Simulation summary

Task: estimate the DFT (PBE) result for tetragonal Zn₃As₂ in P4₂/nmc.
Answer: volume per atom 21 Å³ per atom
In the lab, Zn3As2 (P42/nmc) shows a volume of 20.33 Å³/atom (diffraction).

Q: What does B3LYP give for Ba2CuTeO6 in C2/m (remark: it relaxed far from the starting structure)?
A: The E_form is -1.9 eV/atom.

Q: What does B3LYP give for spinel ZnCr₂O₄?
A: The high-frequency dielectric constant is 4.47.

Task: estimate the r²SCAN0 result for orthorhombic Fe₇C₃ in Pnma (remark: it relaxed far from the starting structure).
Answer: μ_spin(Fe) 3.34 Bohr magnetons

Q: What does PBE+D3 give for zinc-blende CuCl in F4̄3m?
A: The G (polycrystalline average) is 8.58 GPa, the polycrystalline Young's modulus E is 24.5 GPa, the orientation-averaged Poisson's ratio is 0.428, the elastic constant C11 is 63.5 GPa, the elastic constant C12 is 53.8 GPa and the elastic constant C13 is 53.8 GPa.
As measured, CuCl (F-43m) has a shear modulus of 8.9 GPa, a Young's modulus of 24.8 GPa, a Poisson's ratio of 0.396 (zincblende, Hill average from single-crystal stiffnesses, ultrasonic pulse), a C11 of 45.4 GPa (sphalerite) and a C12 of 36.3 GPa (single crystal, 300 K).

Q: What does PBE0 give for LuFeO₃ orthoferrite (structure from r2SCAN with a Hubbard U correction)?
A: The computed minimum direct energy gap is 4.46 eV.
Experimentally, LuFeO3 (Pnma) has a band gap of 2.06 eV (orthorhombic perovskite, powder, UV-vis absorbance).

Q: What does AM05 give for chalcopyrite CdGeAs₂?
A: The G (polycrystalline average) is 29.6 GPa, the polycrystalline Young's modulus E is 75.9 GPa, the orientation-averaged Poisson's ratio is 0.281, the elastic constant C11 is 87.2 GPa, the elastic constant C12 is 44.0 GPa and the elastic constant C13 is 45.3 GPa.
When CdGeAs2 (I-42d) is measured, the shear modulus is 29.5 GPa, the Young's modulus is 74 GPa, the Poisson's ratio is 0.32, the C11 is 94.5 GPa (tetragonal, single crystal, 298 K), the C12 is 60.5 GPa (single crystal) and the C13 is 59.6 GPa (single crystal).

Task: estimate the PBE0 result for rock-salt PbTe in Fm-3m.
Answer: elastic constant C33 116 GPa, elastic constant C44 15.8 GPa and elastic constant C66 15.8 GPa
Experimentally, it has a C44 of 13.43 GPa (rock salt, 300 K).

Q: What does HSEsol give for Cu3SbSe4 in I-42m?
A: The computed E_g is 0.2 eV.
Experiment gives Cu3SbSe4 (I-42m) a band gap of 0.3 eV (stannite type, 298 K).

Q: What does DD-r²SCANH with spin-orbit coupling give for NaCl-type RbBr (r2SCAN+rVV10 optimized structure)?
A: The computed minimum direct energy gap is 7.38 eV.
In the lab, it shows a band gap of 7.2 eV (NaCl structure).

Task: estimate the LAK result for AlSb in F-43m.
Answer: incompressibility 52 GPa
Measurements on it find a bulk modulus of 58.17 GPa.

Task: estimate the B3LYP result for normal spinel MgAl₂O₄.
Answer: incompressibility 194 GPa
In experiments on MgAl2O4 (Fd-3m), the bulk modulus is 199 GPa (single crystal, 295 K, Brillouin scattering).

Task: estimate the B3LYP result for tetragonal EuSe₂ in I4/mcm.
Answer: computed E_g 1.2 eV

Q: What does r²SCAN0 give for chalcopyrite MnGeAs₂ (structure relaxed at the r²SCAN level)?
A: The computed E_g is 2.5 eV.

Task: estimate the r²SCAN0 result for rhombohedral LiNO₃ in R3̄c.
Answer: E_form -1.0 eV/atom
Measurements on it find a formation enthalpy of -482.9 kJ/mol, or -1.001 eV/atom (298.15 K, National Bureau of Standards evaluation of thermochemical measurements).

Q: What does DFT (PBE) give for MgCu2-type CePt₂?
A: The E_form is -1.0 eV/atom.

Task: estimate the revPBE result for natrotantite (Na₂Ta₄O₁₁).
Answer: E_form -2.6 eV/atom

Task: estimate the HSE06 hybrid DFT result for fluorite CaF₂.
Answer: E_form -4.1 eV/atom
Experimentally, it has a formation enthalpy of -1220 kJ/mol (298 K).

Q: What does r2SCAN meta-GGA give for B2 TiRu in Pm3̄m?
A: The cohesive energy is 6.32 eV/atom.

Q: What does PBE0 give for (NH4)6Sb4(SO4)3F12 in P3 (remark: it relaxed far from the starting structure)?
A: The E_form is -1.3 eV/atom.

Task: estimate the r2SCAN meta-GGA result for cubic double perovskite Ba₂ZnWO₆ (remark: of the electrons alone, at long wavelengths).
Answer: optical refractive index 2.13

Q: What does optB86b-vdW give for A-type Pr2O3 in P-3m1?
A: The lattice parameter a is 3.886 Å and the unit-cell parameter c is 6.049 Å.
Experimentally, it has a = 3.85, c = 6 Å (A-type (hexagonal La2O3 type)).

Q: What does DFT-LDA give for monoclinic MgGa₂S₄ in C2/c (remark: of the electrons alone, at long wavelengths)?
A: The optical refractive index is 2.46 and the Δn is 0.0610.

Task: estimate the optB88-vdW result for dwornikite (NiSO₄·H₂O).
Answer: volume per atom 10 Å³ per atom
In experiments on NiSO4·H2O (C2/c), the volume is 9.50 Å³/atom (193 K, diffraction).